HSE06 run on KLaPt2S6 [C2/m, monoclinic] finished: theoretical band gap Eg = 2.14 eV
PBE+D3 run on silver carbonate [C2/c, monoclinic] finished: mean atomic volume = 13.1 Å^3/atom; vs measured: Ag2CO3 (P21/m): volume 12.57 Å³/atom (diffraction)
r2SCAN run on FrRbGaF5 [Pmmm] finished: mean atomic volume = 20.6 Å^3/atom
r2SCAN run on F4FeLi [R-3, rhombohedral] finished: theoretical Eg^dir = 2.84 eV
PBE0 run on Cl5CoMo [P-1, triclinic] finished: Eg^PBE0 = 3.77 eV
HSEsol run on Bi2SnTe4 [R-3m, rhombohedral] finished: formation energy per atom = -0.26 eV atom⁻¹; vs measured: formation enthalpy -170.5 kJ/mol (298 K, EMF)
r2SCAN run on Ag3Sb [I4/mmm, tetragonal] finished: mean atomic volume = 19.4 Å^3/atom; vs measured: Ag3Sb (Pmm2): volume 18.69 Å³/atom (diffraction)
r2SCAN run on LaRhSb [P63/mmc] finished: formation energy per atom = -1.07 eV atom⁻¹
r2SCAN run on SmPd6In [I4/mmm] finished: formation energy per atom = -0.68 eV atom⁻¹
r2SCAN+rVV10 run on hexagonal barium zirconium selenide finished: formation energy per atom = -1.89 eV atom⁻¹
r2SCAN run on AgSe2Tl3 [P21/m, monoclinic] finished: formation energy per atom = -0.36 eV atom⁻¹
r2SCAN run on AuSbTe [C2/m, monoclinic] finished: mass per unit volume = 9.34 g/cm3, cohesive energy = 2.85 eV atom⁻¹, N(EF) = 0.29 per eV per atom